ordered BaTe1.5S0.5 (P1) by mBEEF => atomic volume 39.8 Å3/atom
Co3ScB (Pm-3m) by BEEF-vdW => atomic volume 11.6 Å3/atom
SnMoTi2 (Cmcm) by DFT-PBEsol => atomic volume 16.7 Å3/atom
delafossite CuScO2 (R-3m) by SevenNet-0 (machine-learned potential) => atomic volume 13.0 Å3/atom [expt.: volume 12.75 Å³/atom (diffraction)]
In2AlBaGe (Imm2) by HSE12s => atomic volume 26.9 Å3/atom
SnAuBa (P63/mmc), +0.75% biaxial strain in the (11-20) plane by HSEsol => atomic volume 31.5 Å3/atom
Mg3GeN (Pm-3m) by PET-OMat-S (machine-learned potential) => atomic volume 15.6 Å3/atom
RhCu2CsCl6 (R-3), at 6 GPa by SevenNet-0 (machine-learned potential) => atomic volume 22.3 Å3/atom
Ga2Al3P3Sb2 (Imm2) by DFT-PBEsol => atomic volume 23.4 Å3/atom
Rh2O3(II)-type In2O3, -1.5% uniaxial strain along [010] by CHGNet 0.3.0 (machine-learned potential) => atomic volume 12.8 Å3/atom [expt.: unstrained In2O3 (R-3c): volume 12.61 Å³/atom (diffraction)]
Sn3InAgAu (Pmm2) by DFT-PBEsol => atomic volume 24.4 Å3/atom
CuNiCo (P4mm) by BEEF-vdW => atomic volume 11.5 Å3/atom
Sc6Ni2PdZn3 (Cmmm) by SOGGA11 => atomic volume 18.8 Å3/atom
Ni2CuTa4 (Cmmm) by DFT (r2SCAN) => atomic volume 14.7 Å3/atom
TaRbF3 (Pm-3m) by DFT (LDA) => atomic volume 15.1 Å3/atom
NiGeSb (R-3m) by DFT-PBEsol => atomic volume 18.9 Å3/atom